DFT results

Crystal & Symmetry & System & Theory & Remark & Result & experimental value \\
\hline
Ba5SnS6 & C2/m & -1.5% biaxial strain in the (100) plane & AK13 & - & calculated band gap 3.39 eV & - \\
Mo3TaS7Te & Pm, no. 6 & - & rev-vdW-DF2 & - & formation enthalpy -0.97 eV/atom & - \\
Pt3Ni4 & C2/m, no. 12 & - & DFT (LDA) & - & density of states within about 0.2 eV of the Fermi energy 1.703 states/eV per atom; spin polarization near the Fermi level -47.66 %; highest spin moment of any atom 0.628 Bohr magnetons & - \\
SbB2NAs2 & Imm2, no. 44 & - & DFT-PBEsol & - & average volume per atom 14.8 A^3/atom & - \\
Ta2WN3 & P-6, no. 174 & - & PET-OMat-S (machine-learned potential) & - & B_0 322 GPa & - \\
breathing pyrochlore CuInCr4Se8 & - & FM configuration & DFT-r2SCAN & - & average volume per atom 21.5 A^3/atom & - \\
Hf2TiSiO8 & Cmm2 & -3% biaxial strain in the (001) plane, other dimensions held & DFT-PBEsol & - & mean nearest-neighbor separation 1.854 Å; shortest O nearest-neighbour distance 1.774 Å; longest O–neighbour distance in the first coordination sphere 2.055 Å & - \\
W4PdGaS8 & F-43m, no. 216 & - & DFT-r2SCAN & - & density 7.596 g cm⁻³; mean nearest-neighbor separation 2.286 Å; lattice parameter a 10.07 Å; mean distance between the palladium site and the 4 closest atoms 2.191 Å & - \\
Hf8V3CrIr4 & Pm-3m, no. 221 & - & DFT-PBEsol & - & density of states within about 0.4 eV of the Fermi energy 0.854 states/eV per atom; spin polarization near the Fermi level -50.40 %; highest spin moment of any atom 1.523 Bohr magnetons & - \\
ordered Rb1.5K0.5CuSb & Pm, no. 6 & -2.4% strain applied along the [100] axis & DFT-r2SCAN & - & strain energy E_s 0.588 meV/atom; axial stress under uniaxial loading (tensile positive) -0.239 GPa & - \\
cadmium orthogermanate & I4/mmm, no. 139 & - & MACE-MPA-0 (machine-learned potential) & - & lowest optical phonon frequency at Γ (imaginary shown as negative) -108.1 cm-1 & - \\
InAu2Sb & P4/mmm, no. 123 & +1% strain applied along the [100] axis & PET-MAD-S 1.6 (machine-learned potential) & - & strain energy E_s -0.175 meV/atom; axial stress under uniaxial loading (tensile positive) -0.194 GPa & - \\
AgPtCuAl5 & P4mm, no. 99 & +0.75% strain applied along the [001] axis & SevenNet-l3i5 (machine-learned potential) & - & average volume per atom 15.4 A^3/atom & - \\
AgH4C2N3Te2 & P21/c, no. 14 & - & SevenNet-0+D3(BJ) (machine-learned potential) & doubtful: it relaxed to a cell whose proportions differ from the given one's by over 8% & average volume per atom 14.5 A^3/atom & - \\
LaFCl2 & R3m & +0.5% uniaxial strain along [1-100] & rev-vdW-DF2 & - & m_h* (harmonic average over directions) 1.115 m₀; strain energy E_s 0.145 meV/atom; axial stress under uniaxial loading (tensile positive) 0.390 GPa & - \\
CaInBr3 & Pnma, no. 62 & - & DFT-r2SCAN & - & electron effective mass m* 0.65 m₀ & - \\
Rh4NiCu5 & P3m1 & -1% biaxial strain in the (0001) plane & HISS & - & calculated band gap 0.00 eV & - \\
NiGaF6 & R-3, no. 148 & magnetic ordering: ferromagnetic & DFT-HSE06 & - & highest spin moment of any atom 0.891 Bohr magnetons & - \\
strontium orthostannate & P21/c, no. 14 & - & DFT-PBEsol & doubtful & m_h* (harmonic average over directions) 3.008 m₀ & - \\
MnIrP & P-62m & - & DFT-HSE06 & - & formation enthalpy -0.65 eV/atom & - \\
WSb4 & C2/c, no. 15 & - & DFT (LDA) & doubtful: it includes the strain energy of another functional's geometry & formation enthalpy 0.31 eV/atom & - \\
MoRu3 & Pmm2, no. 25 & +1% strain applied along the [010] axis & SCAN & - & density of states within about 0.2 eV of the Fermi energy 0.871 states/eV per atom; mean Fermi velocity ⟨v_F⟩ 4.702 10⁵ m/s & - \\
MoTlO4 & Cmmm, no. 65 & - & DFT-r2SCAN & - & longitudinal sound velocity v_l (polycrystalline) 5.706 km/s; aggregate shear-wave velocity V_S 2.766 km/s; Debye temperature from elastic constants 394.8 K & - \\
PbSe & P63mc & - & r2SCAN+rVV10 & - & average volume per atom 32.0 A^3/atom & PbSe (Fm-3m): volume = 28.67 Å³/atom (298 K, diffraction) \\
WRu3CoSi5 & P4mm, no. 99 & +1.2% biaxial strain parallel to (001) & PET-OMat-S (machine-learned potential) & - & strain energy E_s 4.545 meV/atom; average in-plane stress (σ_xx + σ_yy)/2 (tensile > 0) 4.758 GPa & - \\
HgGeSe & P21/m, no. 11 & - & DFT-PBEsol & - & lattice parameter a 3.953 Å; unit cell dimension b 3.952 Å; density 8.222 g cm⁻³; mean nearest-neighbor separation 2.667 Å; β (conventional cell) 90.06 deg & - \\
KHCl2 & I4/mcm, no. 140 & - & DFT (LDA) & doubtful: it includes the strain energy of another functional's geometry & formation enthalpy -1.48 eV/atom & - \\
WNb2S4Se2 & P3m1 & +4.5% biaxial strain in the (0001) plane & r2SCAN+D3(BJ) & - & average volume per atom 21.9 A^3/atom & - \\
CsTaAs2O8 & C2/m, no. 12 & -0.5% biaxial strain parallel to (010) & DFT-r2SCAN & doubtful & electron effective mass m* 1.01 m₀ & - \\
BaSb & P63/mmc & - & DFT-r2SCAN & - & density 4.875 g cm⁻³; mean nearest-neighbor separation 3.577 Å; lattice parameter a 4.631 Å; lattice constant c 9.504 Å; shortest distance between barium and a neighbouring atom 3.577 Å & - \\
ZnAl2C & R-3m & - & HISS & - & density of states within about 0.2 eV of the Fermi energy 0.137 states/eV per atom & - \\
fluorite-type neptunium dihydride & - & +0.8% biaxial strain parallel to (001) & DFT-PBEsol & not the ground state & mean Fermi velocity ⟨v_F⟩ 1.355 10⁵ m/s; spin polarization near the Fermi level 74.99 %; highest spin moment of any atom 2.910 Bohr magnetons; strain energy E_s 0.225 meV/atom; average in-plane stress (σ_xx + σ_yy)/2 (tensile > 0) 0.339 GPa & - \\